{"formula": "hexagonal diamond Si", "sg": "P6₃/mmc, No. 194", "case": "+1% strain along the [0001] axis, no transverse cell relaxation", "xc": "modified Tersoff (force field)", "remark": "without LO-TO splitting", "highest phonon wavenumber at q = 0 (without LO–TO splitting) [1/cm]": 607, "lab value": "unstrained Si (4-layer polytype, P63/mmc): highest zone-centre phonon = 516 cm⁻¹ (powder, Raman at room temperature)"}
{"formula": "Ti₂ZnGa", "sg": "P4/mmm, No. 123", "xc": "DFT (r2SCAN)", "remark": "without LO-TO splitting", "highest phonon wavenumber at q = 0 (without LO–TO splitting) [1/cm]": 323}
{"formula": "rock-salt SnAs", "sg": "Fm3̄m, No. 225", "case": "under an applied pressure of 2 GPa", "xc": "DFT-PBEsol", "remark": "without LO-TO splitting", "highest phonon wavenumber at q = 0 (without LO–TO splitting) [1/cm]": 107}
{"formula": "HfTiNbPd", "sg": "P4mm, No. 99", "xc": "SevenNet-0 (machine-learned potential)", "remark": "doubtful: it relaxed to a cell whose proportions differ from the given one's by over 8%; without LO-TO splitting", "highest phonon wavenumber at q = 0 (without LO–TO splitting) [1/cm]": 199}
{"formula": "HfZrV10", "sg": "C2/m", "case": "+1.6% biaxial strain in the (001) plane", "xc": "DFT (r2SCAN)", "remark": "without LO-TO splitting", "highest phonon wavenumber at q = 0 (without LO–TO splitting) [1/cm]": 275}
{"formula": "KTe", "sg": "P63/mmc", "xc": "hybrid DFT (HSE06)", "remark": "without LO-TO splitting", "highest phonon wavenumber at q = 0 (without LO–TO splitting) [1/cm]": 183}
{"formula": "B2 CoFe", "case": "(110)-plane biaxial strain: +2.4%", "xc": "MACE-MPA-0 (machine-learned potential)", "remark": "without LO-TO splitting", "highest phonon wavenumber at q = 0 (without LO–TO splitting) [1/cm]": 228}
{"formula": "LaScPt₂Zn", "sg": "I4̄m2, No. 119", "case": "(001)-plane biaxial strain: +1.5%", "xc": "hybrid DFT (HSE06)", "remark": "without LO-TO splitting", "highest phonon wavenumber at q = 0 (without LO–TO splitting) [1/cm]": 236}
{"formula": "CdPb₃S₂Se₂", "sg": "Pmm2, No. 25", "case": "in the MgPb₃S₂Se₂ lattice", "xc": "PET-OMAD-S (machine-learned potential)", "remark": "without LO-TO splitting", "highest phonon wavenumber at q = 0 (without LO–TO splitting) [1/cm]": 198}
{"formula": "KBa₂PO", "sg": "P4/mmm, No. 123", "xc": "DFT-PBEsol", "remark": "without LO-TO splitting", "highest phonon wavenumber at q = 0 (without LO–TO splitting) [1/cm]": 359}
{"formula": "W4S5Se3", "sg": "P3m1", "case": "at 0.5 GPa", "xc": "CHGNet 0.3.0+D3(BJ) (machine-learned potential)", "remark": "without LO-TO splitting", "highest phonon wavenumber at q = 0 (without LO–TO splitting) [1/cm]": 428}
{"formula": "Si₃Se₄", "sg": "Pbam, No. 55", "case": "uniaxial [010] strain of +1.6%", "xc": "DFT (LDA)", "remark": "doubtful: it relaxed to a cell whose proportions differ from the given one's by over 8%; without LO-TO splitting", "highest phonon wavenumber at q = 0 (without LO–TO splitting) [1/cm]": 381}
{"formula": "Ca4Mn4Sn3Ge", "sg": "I4mm", "xc": "DFT-PBEsol", "remark": "not the ground state; without LO-TO splitting", "highest phonon wavenumber at q = 0 (without LO–TO splitting) [1/cm]": 229}
{"formula": "CdRhPdZn", "sg": "F4̄3m, No. 216", "xc": "DFT (r2SCAN)", "remark": "without LO-TO splitting", "highest phonon wavenumber at q = 0 (without LO–TO splitting) [1/cm]": 198}
{"formula": "Mn₂OsSi", "sg": "Pmmm, No. 47", "case": "in the Mn₂FeSi lattice", "xc": "DFT-PBEsol", "remark": "without LO-TO splitting", "highest phonon wavenumber at q = 0 (without LO–TO splitting) [1/cm]": 479}
{"formula": "MgAu₂SiTe₄", "sg": "I4̄2m, No. 121", "xc": "PET-OMat-S (machine-learned potential)", "remark": "without LO-TO splitting", "highest phonon wavenumber at q = 0 (without LO–TO splitting) [1/cm]": 322}
{"formula": "Zr2N2Se", "sg": "P63/mmc", "case": "+1% biaxial strain in the (0001) plane", "xc": "DFT-PBEsol", "remark": "without LO-TO splitting", "highest phonon wavenumber at q = 0 (without LO–TO splitting) [1/cm]": 636}
{"formula": "L10 NbIr", "case": "(110)-plane biaxial strain: -1.6%", "xc": "DFT (r2SCAN)", "remark": "without LO-TO splitting", "highest phonon wavenumber at q = 0 (without LO–TO splitting) [1/cm]": 212}
{"formula": "Cu₄SSeTe₂", "sg": "P3m1, No. 156", "xc": "MACE-MPA-0 (machine-learned potential)", "remark": "without LO-TO splitting", "highest phonon wavenumber at q = 0 (without LO–TO splitting) [1/cm]": 251}
{"formula": "Sn₇Ge₄Si", "sg": "P3m1, No. 156", "xc": "MACE-MPA-0 (machine-learned potential)", "remark": "without LO-TO splitting", "highest phonon wavenumber at q = 0 (without LO–TO splitting) [1/cm]": 290}
{"formula": "HfTaW₂Mo₄", "sg": "P4/mmm, No. 123", "xc": "PET-MAD-S 1.6 (machine-learned potential)", "remark": "without LO-TO splitting", "highest phonon wavenumber at q = 0 (without LO–TO splitting) [1/cm]": 243}
{"formula": "Ca3GeO", "sg": "Imma", "case": "+0.75% biaxial strain in the (001) plane", "xc": "hybrid DFT (HSE06)", "remark": "without LO-TO splitting", "highest phonon wavenumber at q = 0 (without LO–TO splitting) [1/cm]": 378}
{"formula": "MoPd₈", "sg": "I4/mmm, No. 139", "xc": "DFT-PBEsol", "remark": "without LO-TO splitting", "highest phonon wavenumber at q = 0 (without LO–TO splitting) [1/cm]": 220}
{"formula": "cubic BAs", "sg": "F-43m", "case": "+1.6% uniaxial strain along [110], other dimensions held", "xc": "GFN1-xTB (tight binding)", "remark": "without LO-TO splitting", "highest phonon wavenumber at q = 0 (without LO–TO splitting) [1/cm]": 696, "lab value": "unstrained BAs (zinc blende, F-43m): highest zone-centre phonon = 697.7 cm⁻¹ (single crystal, Raman spectroscopy)"}
{"formula": "MgLi₂SnTe₄", "sg": "I4̄, No. 82", "case": "under an applied pressure of 2 GPa", "xc": "hybrid DFT (HSE06)", "remark": "without LO-TO splitting", "highest phonon wavenumber at q = 0 (without LO–TO splitting) [1/cm]": 362}
{"formula": "CsErS₂", "sg": "R3̄m, No. 166", "case": "+2.4% biaxial strain in (0001), no Poisson relaxation", "xc": "PET-OMat-S (machine-learned potential)", "remark": "without LO-TO splitting", "highest phonon wavenumber at q = 0 (without LO–TO splitting) [1/cm]": 252}
{"formula": "Ru₂C", "sg": "Pnnm, No. 58", "case": "in the Co₂C lattice", "xc": "DFT-PBEsol", "remark": "without LO-TO splitting", "highest phonon wavenumber at q = 0 (without LO–TO splitting) [1/cm]": 981}
{"formula": "BSi2P", "sg": "I-42d", "case": "at 4 GPa", "xc": "vdW-DF3-opt1", "remark": "without LO-TO splitting", "highest phonon wavenumber at q = 0 (without LO–TO splitting) [1/cm]": 785}
{"formula": "monoclinic wolframite-type CuWO4", "sg": "P2/c", "case": "+2% biaxial strain in the (010) plane", "xc": "hybrid DFT (HSE06)", "remark": "not the ground state; without LO-TO splitting", "highest phonon wavenumber at q = 0 (without LO–TO splitting) [1/cm]": 958, "lab value": "unstrained CuWO4 (P-1): highest zone-centre phonon = 905.9 cm⁻¹ (single crystal, Raman scattering)"}
{"formula": "Sc₆O", "sg": "P3̄1m, No. 162", "case": "under an applied pressure of 2 GPa", "xc": "DFT (r2SCAN)", "remark": "without LO-TO splitting", "highest phonon wavenumber at q = 0 (without LO–TO splitting) [1/cm]": 376}
{"formula": "NbPdPt", "sg": "I4mm, No. 107", "xc": "PET-OMat-S (machine-learned potential)", "remark": "without LO-TO splitting", "highest phonon wavenumber at q = 0 (without LO–TO splitting) [1/cm]": 193}
{"formula": "YVO4", "sg": "I41/amd", "case": "+1.5% shear strain between [001] and [100]", "xc": "DFT (r2SCAN)", "remark": "without LO-TO splitting", "highest phonon wavenumber at q = 0 (without LO–TO splitting) [1/cm]": 915, "lab value": "unstrained YVO4 (I41/amd): highest zone-centre phonon = 891 cm⁻¹ (powder, FT-Raman)"}